Computed values

Compound & Symmetry & Case & Method & Remark & Result & lab value \\
\hline
ZrHf$_2$S$_4$Se$_2$ & C2/m & - & PET-OMAD-S+D3(BJ) (machine-learned potential) & - & modulus of rigidity (Hill average) 31.56 GPa; Hill-averaged Young's modulus 76.68 GPa & - \\
ZnPS3 & C2/m & Bi substituting for S (site 1 of 2), 1 in 18 & HSEsol & - & theoretical largest E$_g$ near the Fermi energy 1.098 eV; theoretical energy gap between occupied and unoccupied states 0.000 eV & undoped ZnPS3 (C2/m): band gap = 3.3 eV (optical absorption) \\
Cs4HfZrI8Br4 & C2/m & - & r2SCAN meta-GGA & doubtful & hole effective mass (harmonic mean over directions) 0.782 m_e & - \\
Ni (111) surface & - & 16.0 Å film & DFT (PBEsol) & - & mean density of states in a window of roughly ±0.2 eV centred on E$_F$ 1.724 states/eV per atom; spin polarization near the Fermi level -80.18 %; maximum local spin moment 0.653 μB & - \\
WTe2 & R3m & - & PBE0@PBE & - & theoretical minimum direct band gap 2.149 eV & - \\
orthorhombic NiGe & Pnma & (100) surface, 8.0 Å film & DFT (PBEsol) & - & workfunction 4.7 eV & - \\
intermetallic MgHfRe$_2$Fe$_2$ & Pm & V$_{\mathrm{Fe}}$[0] (site 1 of 3), 36-atom cell, from the pure elements & SevenNet-0 (machine-learned potential) & - & E$_{form}$ 1.7 eV & - \\
Ta2C & - & (10-10) film, about 11 Å thick, with Nb for the outermost Ta & DFT (PBEsol) & - & workfunction 3.3 eV & - \\
α-Si$_3$N$_4$ & P31c & V$_{\mathrm{N}}$[0] (site 4 of 4), 28-atom cell & DFT-LDA & - & net magnetic moment of the simulation cell (spin only) 1 μB; maximum local spin moment 0.261 μB & - \\
ordered Hf$_{0.5}$Ti$_{0.5}$C (11-20) surface & R-3m & 8.0 Å film & DFT (PBE) & - & theoretical energy gap 0.0 eV & - \\
TiP-type HfP & P63/mmc & Se substituting for P (site 2 of 2), 1 in 16 & r2SCAN meta-GGA & - & length of lattice vector a 3.680 Å; unit-cell edge length c 12.35 Å; average nearest-neighbor distance at the 6-coordinate dopant site 2.676 Å; volume change per atom 0.788 % & - \\
ordered Si$_{0.375}$Ge$_{0.625}$ & P-43m & - & DFT-LDA & - & highest phonon frequency at q = 0 for the cell used in the calculation 409.9 cm⁻¹; mixing enthalpy (reference states: Ge and Si, both in space group Fd-3m) 16.09 meV/atom & - \\
MnP-type PtSi & - & Pt$_{\mathrm{i}}$[0], 32-atom cell & DFT (PBE) & - & mean density of states in a window of roughly ±0.4 eV centred on E$_F$ 0.243 states/eV per atom & - \\
GeSi$_2$N$_4$ & R3m & C$_{\mathrm{N}}$ (site 4 of 4), 1 in 16 & DFT (PBE) & doubtful & net magnetic moment of the simulation cell (spin only) 0.375 μB; maximum local spin moment 0.136 μB & - \\
CrN & I4/mmm & O substituting for N, 1 in 16 & DFT (PBEsol) & doubtful & mean density of states in a window of roughly ±0.4 eV centred on E$_F$ 0.612 states/eV per atom; spin polarization near the Fermi level 0.77 % & - \\
CuGeAs & F-43m & neutral As-on-Cu antisite, 24-atom cell, from the pure elements & DFT-LDA & - & E$_{form}$ 1.4 eV & - \\
Ag2In5 & C2/m & - & DFT (PBEsol) & - & minimum distance between any two atoms 2.999 Å & - \\
intermetallic CoAl$_3$ (111) surface & Pm-3m & 13.0 Å film & DFT (PBE) & doubtful: it includes the strain energy of another functional's geometry & surface energy γ 0.7 J/m^2 & - \\
wurtzite ZnSe (10-10) surface & P6$_3$mc & 10.5 Å film & DFT (PBE) & - & electron affinity χ 4.0 eV & ZnSe (F-43m): electron affinity = 3.9 eV \\
hafnium vanadium selenide HfVSe$_4$ & P2$_1$/c & (001) slab, 6.0 Å film & DFT (PBEsol) & - & mean density of states in a window of roughly ±0.2 eV centred on E$_F$ 0.374 states/eV per atom; spin polarization near the Fermi level 88.70 %; maximum local spin moment 0.917 μB & - \\
ZrSiC$_2$ (11-20) surface & P6$_3$mc & 8.3 Å film & HSE06 hybrid DFT & - & theoretical minimum direct band gap 1.767 eV & - \\
Al$_3$In$_3$P$_4$As$_2$ & Cm & - & MACE-MPA-0+D3(BJ) (machine-learned potential) & - & average volume per atom 24 Å3/atom & - \\
ordered Ge$_{0.5}$Sn$_{0.5}$O$_2$ & Cmmm & - & HSE06@PBE & - & theoretical energy gap 2.3 eV & - \\
cadmium indium gallium oxide CdInGaO$_4$ & Imma & - & DFT (PBE) & - & average volume per atom 13 Å3/atom & - \\
Hf2ZrSnO8 & I-42m & - & DFT (PBE) & - & CBM effective mass 0.86 m_e & - \\
PbSnSb2 & R3m & (11-20) surface, 8.3 Å film & DFT-LDA & doubtful & mean density of states in a window of roughly ±0.2 eV centred on E$_F$ 0.371 states/eV per atom & - \\
ordered W$_{0.5}$Mo$_{0.5}$N & P3m1 & under -1.6% of biaxial strain in the (0001) plane & DFT (PBEsol) & - & mean density of states in a window of roughly ±0.4 eV centred on E$_F$ 0.381 states/eV per atom & - \\
gallium phosphide GaP & - & (110) slab, 9.7 Å film & DFT (PBE) & - & IP 5.3 eV & ionisation energy = 5.95 eV ((110) face) \\
ZrSiO4 & P2 & - & r2SCAN meta-GGA & - & highest phonon frequency at q = 0 for the cell used in the calculation 1088 cm⁻¹ & - \\
hafnium zirconium nitride HfZr$_5$N$_6$ & C2/m & - & DFT (PBEsol) & - & minimum distance between any two atoms 2.237 Å & - \\
ruthenium oxide RuO$_2$ & P4$_2$/mnm & (100) slab, 8.9 Å film & r2SCAN meta-GGA & - & mean density of states in a window of roughly ±0.2 eV centred on E$_F$ 0.499 states/eV per atom & - \\
MoW$_2$S$_4$Se$_2$ & - & sheet & WC & - & theoretical energy gap 1.6 eV & - \\